DFT results

SCAN predicts that aluminum nitride has a cell volume per atom of 10.4 Å3/atom. Measurements on it find a volume of 10.43 Å³/atom (diffraction).
vdW-DF-cx predicts that MgCuO2 [Cm] (remark: doubtful: it includes the strain energy of another functional's geometry) has a formation energy of -1.58 eV per atom.
PBE gives PtNiCu2Al4 [Pmmm] an a-axis lattice constant of 3.005 angstrom, a unit-cell parameter b of 5.935 angstrom, a unit cell dimension c of 6.033 angstrom, a density of 7.544 g/cm^3 and a ⟨dNN⟩ of 2.572 angstrom.
r2SCAN gives wurtzite cadmium selenide [P6_3mc] a K0 of 52 GPa. As measured, CdSe (P63mc) has a bulk modulus of 53.7 GPa (wurtzite).
r2SCAN predicts that lanthanum lutetium oxide [P3m1] has a theoretical VBM–CBM gap of 4.65 eV. Experiment gives LaLuO3 (Pnma) an optical gap of 5.6 eV (at an unstated temperature, on a single crystal).
PBE predicts that CaSnO2Se [Amm2] (remark: doubtful) has an electronic density of states near the Fermi level (within about 0.2 eV) of 0.064 states/eV per atom.
GFN1-xTB (tight binding) predicts that Nb3WSe8 [Imm2] (remark: doubtful: this method may have relaxed the cell to another structure than the given one; without LO-TO splitting) has a highest optical phonon frequency at Γ of 263 cm^-1.
PBE+D3(BJ) gives LiAlCl4 [P-4m2] a density of 2.478 g/cm^3, a ⟨dNN⟩ of 2.327 angstrom, an a-axis lattice constant of 4.078 angstrom, a unit cell dimension c of 7.081 angstrom and a mean distance d_avg of the 2 nearest atoms from the Cl site of 2.327 angstrom.